Calculated properties

With HSE03, we obtain for Zr3MoC4 [R-3m] a calculated band gap of 0.0 eV.

With RS-DDH+SOC, we obtain for RbKHfCl6 [I-4] a calculated band gap of 7.1 eV.

Calculations on NaSrSb [P63/mmc] with GGA-PBEsol yield a calculated band gap of 0.0 eV.

As measured, NaBiS2 (alloy, Fm-3m) has a band gap of 1.4 eV (nanostructure, optical absorption). With HSE06 hybrid DFT, we obtain for NaBiS2 [Cm] a calculated band gap of 1.8 eV.

Calculations on TmNiGe [P6_3/mmc] (cell parameters taken from TmAuGe) with SCAN+rVV10 yield a calculated band gap of 0.0 eV.

As measured, unstrained MnB (Pnma) has a band gap of 0 eV (a metal, no gap). Calculations on MnB [Cmcm] (+1.6% biaxial strain in the (010) plane, other dimensions held) with HISS yield a calculated band gap of 0.0 eV.

Calculations on Na2H4InO4Br [P4/nmm] with GGA-PBEsol yield a calculated band gap of 3.3 eV.

Calculations on TiMoTaC3 [P3m1] (P = 8 GPa) with HSE06 hybrid DFT yield a calculated band gap of 0.0 eV.

Calculations on Hf2Te3SeCl4 [Cm] with HSE06+D3 yield a calculated band gap of 1.1 eV.

Calculations on Ga3Al3N5P [Pmm2] (uniaxial strain ε = -1% along [010]) with DFT-LDA yield a calculated band gap of 0.0 eV.

In experiments on ZrSe3 (ZrSe3 type, P21/m) at ambient pressure, the optical gap is 1.25 eV. Calculations on ZrSe3 [Cmcm] (P = 3 GPa) with HSE06+D3(BJ) yield a calculated band gap of 0.6 eV.

With PBEsol+DMFT, we obtain for MoCo4Ga3 [I4/mmm] a calculated band gap of 0.0 eV.

With r2SCAN+rVV10, we obtain for C6H4ClNO2 [P-1] (P = 3 GPa) a calculated band gap of 3.4 eV.

Calculations on C7H7NO3S [P-1] with PBEsol+D3(BJ) yield a calculated band gap of 1.6 eV.

Calculations on TiVS4 [P-3m1] with MS-B86bl yield a calculated band gap of 0.0 eV.

With HSE06 hybrid DFT, we obtain for Co3Pt4Cu5 [P3m1] (uniaxial strain ε = +1.5% along [11-20]) a calculated band gap of 0.0 eV.

Calculations on Mg2Fe3In [R-3m] with HSE06 hybrid DFT yield a calculated band gap of 0.0 eV.

Calculations on SrGaTaO5 [C2/c] with mBJ yield a calculated band gap of 5.1 eV.

With HSE06 hybrid DFT, we obtain for Ba3MgTa2Se9 [P-3m1] a calculated band gap of 0.5 eV.

With HSE06 hybrid DFT, we obtain for ordered InP0.5Sb0.5 [Pmc2_1] a calculated band gap of 0.5 eV.

With DFT-LDA, we obtain for PtPd3Ge4 [Pm] (sheared by +3.38% between the [100] and [010] axes) a calculated band gap of 0.0 eV.

With GGA-PBEsol, we obtain for SnPtS4 [P-4m2] a calculated band gap of 1.3 eV.

With HSEsol, we obtain for MgCu4Sn-type MgYNi4 a calculated band gap of 0.0 eV.

Calculations on Li2HgSiS2Se2 [Fmm2] with HSE06 hybrid DFT yield a calculated band gap of 2.3 eV.